{"formula": "Au2 Pb1", "sg": "Fm-3m", "xc": "DFT (PBEsol)", "formation enthalpy [eV per atom]": 0.22, "measured": "Au2 Pb1 (Fd-3m): formation enthalpy -9.29 kJ/mol (at 298 K, by solution calorimetry in liquid lead)"}
{"formula": "Fe1 Mn1 Pd2", "sg": "I4/mmm", "xc": "HSE06 hybrid DFT", "remark": "not the ground state", "formation enthalpy [eV per atom]": -0.46}
{"formula": "K2CuAgHf2Se6", "sg": "Amm2", "xc": "SCAN", "remark": "doubtful: it includes the strain energy of another functional's geometry", "formation enthalpy [eV per atom]": -1.19}
{"formula": "Mg3InHf4Co6", "sg": "Pm", "xc": "r2SCAN meta-GGA", "formation enthalpy [eV per atom]": 0.02}
{"formula": "Cd1 Cr2 O8 Sr1", "sg": "I-4m2", "xc": "LAK", "formation enthalpy [eV per atom]": -2.08}
{"formula": "Ga1 Ir1 Sr1 Ti1", "sg": "F-43m", "xc": "DFT (PBEsol)", "formation enthalpy [eV per atom]": -0.14}
{"formula": "Hg2 S1 Se1", "sg": "Pmmn", "xc": "DFT (PBEsol)", "formation enthalpy [eV per atom]": -0.08}
{"formula": "Mg7Pb", "sg": "P-6m2", "xc": "OFR2", "formation enthalpy [eV per atom]": -0.02}
{"formula": "Ag2 Ga1 In1 S4", "sg": "I-42m", "xc": "HSE06 hybrid DFT", "formation enthalpy [eV per atom]": -0.57}
{"formula": "Ca1 La1 Sn4", "sg": "F-43m", "xc": "r2SCAN meta-GGA", "formation enthalpy [eV per atom]": -0.42}
{"formula": "Ca2 O8 Zr3", "sg": "C2/m", "xc": "DFT-LDA", "remark": "doubtful: it includes the strain energy of another functional's geometry", "formation enthalpy [eV per atom]": -3.73}
{"formula": "KNbO3", "sg": "Amm2", "xc": "RPA@r²SCAN", "remark": "doubtful: it includes the strain energy of another functional's geometry", "formation enthalpy [eV per atom]": -2.69, "measured": "formation enthalpy -1336 kJ/mol (orthorhombic perovskite, powder, 298 K, oxide melt solution calorimetry with thermochemical cycle)"}
{"formula": "Ga5 In2 P7", "sg": "R3m", "xc": "PET-OMat-S+D3(BJ) (machine-learned potential)", "formation enthalpy [eV per atom]": -0.32}
{"formula": "In1 Sc1 Se1 Te2", "sg": "R-3m", "case": "R-3m site ordering, fraction of unlike pairs = 33%", "xc": "MACE-MPA-0 (machine-learned potential)", "remark": "doubtful: it includes the strain energy of another functional's geometry", "formation enthalpy [eV per atom]": -0.82}
{"formula": "NbPt3S8", "sg": "P-3m1", "xc": "rev-vdW-DF2", "formation enthalpy [eV per atom]": -0.64}
{"formula": "Ba1 Nb2 O8 Pb2", "sg": "R3m", "xc": "RPA@r²SCAN", "formation enthalpy [eV per atom]": -2.37}
{"formula": "Cr3 Fe2 O12", "sg": "P21/c", "xc": "HSE06 hybrid DFT", "remark": "not the ground state", "formation enthalpy [eV per atom]": -1.48}
{"formula": "Cu4NiAl5", "sg": "P4/mmm", "xc": "AM05", "formation enthalpy [eV per atom]": -0.29}
{"formula": "Au5In4Bi", "sg": "P3m1", "xc": "BEEF-vdW", "formation enthalpy [eV per atom]": -0.07}
{"formula": "violarite (FeNi2S4)", "xc": "SevenNet-l3i5 (machine-learned potential)", "formation enthalpy [eV per atom]": -0.39}
{"formula": "Cu5 Ir1 Ni1", "sg": "Cm", "xc": "DFT (PBEsol)", "formation enthalpy [eV per atom]": 0.08}
{"formula": "Mo2 Pt2 Se10 V1", "sg": "P-3m1", "xc": "HSE06 hybrid DFT", "remark": "doubtful: it includes the strain energy of another functional's geometry", "formation enthalpy [eV per atom]": -0.45}
{"formula": "Cs6 Hg4 K1 P4 Rb1", "sg": "Cm", "xc": "mBEEF", "remark": "doubtful: it includes the strain energy of another functional's geometry", "formation enthalpy [eV per atom]": -0.33}
{"formula": "O6 Ra1 Sb2", "sg": "P-31m", "xc": "r2SCAN meta-GGA", "formation enthalpy [eV per atom]": -2.12}